With GGA-PBEsol, we obtain for PbAl2ZrO6 (P4/mmm) an E_f of -2.60 eV per atom.
Calculations on ScInAl2O6 (R3) with HSE yield a calculated lowest direct bandgap of 5.279 eV.
With GGA-PBEsol, we obtain for filled skutterudite LaFe4Sb12 (+1.5% biaxial strain in the (111) plane) an average DOS within approximately ±0.4 eV of the Fermi level of 0.363 states/eV per atom, a spin polarization around the Fermi energy of -36.39 %, a largest atomic spin magnetic moment of 0.276 μ_B, an E_strained − E_unstrained of 5.315 meV atom⁻¹ and a direction-averaged in-plane stress σ_ip (positive for tension) of 2.566 GPa.
Calculations on WMo2 (P-3m1) (-2.4% uniaxial strain along [0001]) with GGA-PBE yield an average DOS within approximately ±0.2 eV of the Fermi level of 0.559 states/eV per atom and a mean magnitude of the group velocity on the Fermi surface of 7.499 10⁵ m/s.
With GGA-PBEsol, we obtain for Mg3Zn5O8 (Cm) a volume of 11.9 Å³ per atom.
Calculations on CsLiCoF4 (P4/mmm) with rVV10 (remark: not the ground state) yield an E_f of -2.37 eV per atom.
With revPBE+D3, we obtain for beta-GaN (+1.6% uniaxial strain along [001]) a volume of 12.0 Å³ per atom. Experimentally, unstrained GaN (P63mc) has a volume of 11.52 Å³/atom (diffraction).
Calculations on PdNi (Pmmn) (spins alternating (110) planes) with GGA-PBE yield a volume of 13.3 Å³ per atom.
With MACE-MPA-0 (machine-learned potential), we obtain for Ag5CuSn2 (Pmm2) (+3% biaxial strain in the (001) plane) an E_strained − E_unstrained of 7.302 meV atom⁻¹ and a direction-averaged in-plane stress σ_ip (positive for tension) of 2.005 GPa.
With GGA-PBEsol, we obtain for Al4PSb3 (Pmm2) (+2% biaxial strain in the (001) plane) a lattice parameter a of 4.321 Å, a b of 8.661 Å, a c of 5.838 Å, a ρ of 3.832 g/cc, an avg. NN distance r_NN of 2.543 Å and a shortest Sb nearest-neighbour distance of 2.657 Å.
With GGA-PBEsol, we obtain for Y3InN4 (I4/mmm) a volume of 13.9 Å³ per atom.
Calculations on TaMoS3Se (P3m1) (+2% biaxial strain in the (0001) plane, other dimensions held) with PBE+D3(BJ) yield an average DOS within approximately ±0.2 eV of the Fermi level of 0.422 states/eV per atom, an E_strained − E_unstrained of 11.09 meV atom⁻¹ and a direction-averaged in-plane stress σ_ip (positive for tension) of 4.778 GPa.
With MACE-MPA-0 (machine-learned potential), we obtain for Hf3TiO8 (Amm2) a volume of 11.0 Å³ per atom.
With GGA-PBE, we obtain for Nb (Im-3m) a volume of 18.1 Å³ per atom. In experiments on Nb (Im-3m), the volume is 18.56 Å³/atom (diffraction).
With rigid-ion Morse (force field), we obtain for SnO2 (P6222) a volume of 24.0 Å³ per atom. In the lab, SnO2 (P42/mnm) shows a volume of 11.92 Å³/atom (diffraction).
With GGA-PBEsol, we obtain for Y2MnCoPb2 (P-4m2) a lattice parameter a of 4.399 Å, a c of 6.875 Å, a ρ of 8.816 g/cc and an avg. NN distance r_NN of 2.817 Å.
With SevenNet-0 (machine-learned potential), we obtain for Zr2VRu3Si3 (Amm2) a volume of 15.3 Å³ per atom.
With PET-OMat-S (machine-learned potential), we obtain for ZrTi2VO8 (Cmm2) a wavenumber of the lowest-lying optical phonon at the Brillouin zone centre (negative if imaginary) of -100.8 1/cm.
With SCAN, we obtain for CoPd (Pm-3m) (remark: doubtful: it includes the strain energy of another functional's geometry) an E_f of 0.01 eV per atom.
With GGA-PBEsol, we obtain for CuAu-ordered GaInP2 a ρ of 4.521 g/cc, an avg. NN distance r_NN of 2.417 Å, a lattice parameter a of 3.988 Å, a c of 5.692 Å and an average of the 4 shortest interatomic distances from the In site of 2.522 Å.
With PBE+U, we obtain for LiCaCoF6 (Cc) a volume of 12.6 Å³ per atom.
Calculations on SiGe (Cm) (+3% biaxial strain in the (001) plane) with GGA-PBE yield a volume of 23.2 Å³ per atom.
With GGA-PBE, we obtain for Mg7Nb (Fm-3m) a compression modulus of 51 GPa.
With HSE03, we obtain for CrMo3O12 (Pm) a calculated lowest direct bandgap of 2.373 eV.